formula, symmetry, system, method, remark, computed band gap [eV], lab value
TiV3, P4/nmm, -, DFT (PBEsol), -, 0.00, -
Cd2HgSnS4, Pmm2, -, r2SCAN0+SOC, -, 2.28, -
delta-HfN, -, +1.2% uniaxial strain along [111], hybrid DFT (HSE06), -, 0.00, "unstrained HfN (Fm-3m): band gap = 0 eV (a metal, no gap)"
Al2AsGa2Sb3, Cm, on the lattice of Ga2Al2PSb3, hybrid DFT (HSE06), -, 1.19, -
LiO, P42/mnm, -0.8% uniaxial strain along [100], DD-RSH-CAM, -, 9.03, "unstrained LiO (P63/mmc): optical gap = 3.0 eV (powder, 295 K, UV/Vis diffuse reflectance)"
cubic FeO3Sr, -, "+4.5% uniaxial strain along [001], other dimensions held", HISS, -, 0.00, "FeO3Sr (Pm-3m): band gap = 0.0 eV (film, ellipsometry)"
F6LiV, C2/m, -2.4% uniaxial strain along [001], optB88-vdW, -, 3.04, -
Co3RhZn4, P4/mmm, on the lattice of RhPt3Zn4, DFT-LDA, -, 0.00, -
La2Rh, R-3m, "-2.4% biaxial strain in the (0001) plane, other dimensions held", hybrid DFT (HSE06), -, 0.00, -
Ti5Si, R32, -, HSE12s, -, 0.00, -
BSe, R-3m, +1.6% biaxial strain in the (0001) plane, r2SCAN+D3(BJ), -, 1.92, -
Sn6STe5, P-3m1, -3% biaxial strain in the (10-10) plane, DFT (r2SCAN), -, 0.00, -
AgCoInPd, Pmmm, +1.5% shear strain between [001] and [010], DFT-LDA, doubtful: it relaxed to a cell whose proportions differ from the given one's by over 8%, 0.00, -
AlInN3Sc, P3m1, "-2.25% uniaxial strain along [1-100], other dimensions held", hybrid DFT (HSE06), -, 2.78, -
C3GeSi3Sn, Pmm2, -, SCAN, -, 0.00, -
Au3TaSeTe3, R3m, -, DFT-LDA, -, 0.81, -